DFT results

At the r2SCAN+rVV10 level, Hf4Nb8TlSi12Sb8Te4 (I4/mmm) shows a mean atomic volume of 19.7 Å3/atom.

According to r²SCAN, AlTaO4 (P-421m) has a total magnetic moment per atom of 0.00 μ_B/atom.

According to r²SCAN, Lu2ZrO5 (Cmcm) has a bulk modulus B0 of 159 GPa.

At the r2SCAN+rVV10 level, Tb7MnBr12 (R-3) shows a mean atomic volume of 30.7 Å3/atom.

According to r²SCAN, a (010)-oriented Li3Ti3Ta5Ir8Si8 surface (Amm2) has an E_surf of 2.63 J m⁻².

At the r2SCAN+rVV10 level, W2TeSe3 (Cmce) shows an E_f of -0.46 eV per atom.

At the r²SCAN level, Zr2Re3Os (R-3) shows an E_f of -0.41 eV per atom.

According to r2SCAN+rVV10, a (331)-oriented Os2VGe surface (Fm-3m) has an E_surf of 2.34 J m⁻².

According to r²SCAN, Ca6La14BeSn7O42 (R3) has a mean atomic volume of 14.3 Å3/atom.

At the HSE06 level, lithium metaantimonate (R-3) shows a calculated energy gap of 4.88 eV.

As measured, Be2SiO4 (R-3) has a band gap of 8.5 eV (single crystal, 300 K, estimate from VUV reflection and luminescence excitation spectra). At the HSE06 level, beryllium orthosilicate (I-42d) shows a calculated smallest direct gap of 8.10 eV.

According to r²SCAN, Ni2IrPt5Si8 (Cm) (spin-restricted) has a mean atomic volume of 14.2 Å3/atom.

At the r²SCAN level, titanium(IV) carbonate (Pa-3) shows a total magnetic moment per atom of 0.00 μ_B/atom.

At the HSE06+D3 level, Mg3CdTe3S (R3m) shows a calculated energy gap of 2.61 eV.

At the HSE06 level, Gd2O2(SeO4) (C2/c) shows a calculated smallest direct gap of 5.11 eV.

At the r2SCAN+rVV10, against HSE06's band edges level, the point defect H_i in half-Heusler ZrRuTe shows a donor transition level below the conduction band minimum of 0.62 eV, an acceptor level above the VBM of 1.19 eV, a depth ΔE of the deepest defect level from the closer of Ec and Ev of 0.62 eV and a ΔE_form(H_i, q = +1) at the VBM of 0.67 eV.